1. ZrOS in P213: DFT (PBEsol) c44 57.54 GPa, isotropic Poisson ratio (VRH) 0.332, isotropic aggregate VP 6.551 km/s, shear sound speed (polycrystalline) 3.289 km/s, Debye temperature derived from elastic moduli 442.6 K
2. rhombohedral AgBiSe2 in R-3m: DFT (PBEsol) c44 24.18 GPa, isotropic Poisson ratio (VRH) 0.354, isotropic aggregate VP 3.454 km/s, shear sound speed (polycrystalline) 1.640 km/s, Debye temperature derived from elastic moduli 191.1 K [measured: AgBiSe2 (alloy, Fm-3m): longitudinal speed of sound 2.889 km/s (ultrasonic measurement), transverse speed of sound 1.459 km/s (ultrasonic measurement)]
3. chalcopyrite AgGaSe2: PET-OMAD-S (machine-learned potential) c44 15.95 GPa, isotropic Poisson ratio (VRH) 0.378, isotropic aggregate VP 3.664 km/s, shear sound speed (polycrystalline) 1.624 km/s, Debye temperature derived from elastic moduli 188.4 K [measured: C44 21.2 GPa (inelastic neutron scattering), Debye temperature 156 K (chalcopyrite)]
4. ScInN2 in R-3m: PET-OMAD-S (machine-learned potential) c44 82.30 GPa, isotropic Poisson ratio (VRH) 0.258, isotropic aggregate VP 6.919 km/s, shear sound speed (polycrystalline) 3.951 km/s, Debye temperature derived from elastic moduli 573.5 K
5. PtCuAl2 in P3m1: PET-MAD-S 1.6 (machine-learned potential) c44 54.40 GPa, isotropic Poisson ratio (VRH) 0.325, isotropic aggregate VP 4.600 km/s, shear sound speed (polycrystalline) 2.342 km/s, Debye temperature derived from elastic moduli 320.4 K
6. BaSe3 in P-421m: PET-OMAD-S (machine-learned potential) c44 26.87 GPa, isotropic Poisson ratio (VRH) 0.239, isotropic aggregate VP 3.334 km/s, shear sound speed (polycrystalline) 1.953 km/s, Debye temperature derived from elastic moduli 214.5 K
7. L12 LiAu3: DFT (PBEsol) c44 47.76 GPa, isotropic Poisson ratio (VRH) 0.374, isotropic aggregate VP 3.372 km/s, shear sound speed (polycrystalline) 1.514 km/s, Debye temperature derived from elastic moduli 202.6 K
8. nickeline (NiAs) in P63/mmc, at p = 4 GPa: PET-OMAD-S (machine-learned potential) c44 61.02 GPa, isotropic Poisson ratio (VRH) 0.369, isotropic aggregate VP 5.197 km/s, shear sound speed (polycrystalline) 2.367 km/s, Debye temperature derived from elastic moduli 332.8 K
9. face-centered tetragonal In: DFT (PBEsol) c44 12.32 GPa [measured: C44 6.51 GPa (single crystal, 300 K)]
10. Pt2Cu3 in P-3m1: PET-OMAD-S (machine-learned potential) c44 4.29 GPa, isotropic Poisson ratio (VRH) 0.440
11. GaIn2As2Sb in I-4m2: DFT (PBEsol) c44 32.17 GPa, isotropic Poisson ratio (VRH) 0.292, empirically predicted hardness HV 3.878 GPa, isotropic aggregate VP 3.960 km/s, shear sound speed (polycrystalline) 2.145 km/s, Debye temperature derived from elastic moduli 233.8 K
12. TiTaNbC3 in I4mm: PET-OMat-S (machine-learned potential) c44 148.5 GPa, isotropic Poisson ratio (VRH) 0.239, isotropic aggregate VP 7.589 km/s, shear sound speed (polycrystalline) 4.447 km/s, Debye temperature derived from elastic moduli 660.2 K